Computed values

[PBEsol] MnP-type CrP (space group #62): volume = 11.7 Å³/atom [expt.: volume 12.47 Å³/atom (diffraction)]
[revPBE] InVC2 (space group R3m), (11-20) surface, 10.2 Å film: VBM depth below vacuum = 3.99 eV
[PBE+D3] In4AlP5(100) slab (space group #44), d_slab = 4.1 Å: EA = 3.50 eV
[PBE] In2Ga4AsSb5 (space group #6), Pb-for-In substitution (PbIn) (next to 4 Sb), substitution level 1/4: near-Fermi-level density of states (DOS, window half-width ≈ 0.4 eV) = 0.139 states/eV per atom
[PBE+D3(BJ)] Se (space group #152): volume = 24.5 Å³/atom [expt.: volume 27.10 Å³/atom (diffraction)]
[PBE] InAs(001) slab (space group #205), d_slab = 3.8 Å: surface energy γ = 0.23 J/m2 [expt.: InAs (F-43m): surface energy 0.43 J/m² (single crystal, (110) face, indentation)]
[PBEsol] B2NP(11-20) slab (space group #160), d_slab = 8.7 Å: avg. NN distance rNN = 1.632 Å, z_max − z_min of the slab's atomic positions = 8.111 Å, shortest nearest-neighbor distance = 1.483 Å
[PBE] WRuO4 (space group Cmmm), (100) surface, 13.6 Å film: surface energy γ = 1.21 J/m2
[PBE+D4] In2TeSe (space group #160) (remark: without LO-TO splitting): ω_max(Γ) = 207 cm^-1
[vdW-DF-cx] ZrTa2C3(10-10) slab (space group #164), d_slab = 11.0 Å: near-Fermi-level density of states (DOS, window half-width ≈ 0.2 eV) = 0.272 states/eV per atom
[PBEsol] Nb2WVO8 (space group #35), neutral missing O atom (Va_{O}) (site 4 of 4), 24-atom simulation cell (remark: not the ground state): mean outward NN displacement Δr around the defect = 0.038 Å, max. displacement of host atoms = 0.135 Å
[PET-MAD-S 1.6 (machine-learned potential)] HfZr4Nb2N7 (space group #12): heat of formation = -1.73 eV per atom
[PBEsol] M'-type YTaO4: mean Y–neighbor distance (8 nearest neighbors) = 2.354 Å
[PBEsol] Cd2SeS (space group #115), As-for-Se substitution (AsSe) (site 2 of 2), substitution level 1/6 (remark: doubtful): cell spin magnetic moment = 0.334 Bohr magnetons, maximum local spin moment = 0.085 Bohr magnetons
[PBEsol] SrPbZrNbO6 (space group #10) (remark: doubtful: the cell and its end members may not have kept one structure): excess enthalpy over a mechanical mixture of P4/m Sr2ZrNbO6 and P4/m Pb2ZrNbO6 = 2.107 meV per atom
[MACE-MPA-0+D3(BJ) (machine-learned potential)] TiSn2S4Se2 (space group #8), two-dimensional (2D) nanosheet, 1L: energy of cleavage = 0.46 J/m2
[PBE] CsKPtCl3Br3 (space group #160): length of lattice vector a = 7.485 Å, c-axis lattice parameter = 18.52 Å
[r2SCAN] Ag (space group C2/m), neutral Ag vacancy (site 1 of 2), 27-atom cell, from the pure elements (remark: doubtful): energy of formation = 0.77 eV
[HSE06] CsKBr2 (space group #166): theoretical energy band gap = 5.27 eV
[PBE] WCu (space group P4/mmm), (110) surface, 14.9 Å film: theoretical energy band gap = 0.00 eV
[PBE+rVV10L] Sn2SiGe3(100) slab (space group #44), hydrogen-terminated film, 8.3 Å thick (remark: doubtful: it includes the strain energy of another functional's geometry): surface energy referenced to the bulk and molecular H2 = 0.445 J/m2
[PBEsol] orthorhombic PdSi, Sb-for-Si substitution (SbSi), substitution level 1/16: substitutional energy = 1.11 eV
[PBE] CoCu2 (space group #225): volume = 14.1 Å³/atom
[PBE] CdHg4Se5(100) slab (space group #119), d_slab = 4.4 Å: avg. NN distance rNN = 2.614 Å, z_max − z_min of the slab's atomic positions = 2.716 Å, shortest nearest-neighbor distance = 2.606 Å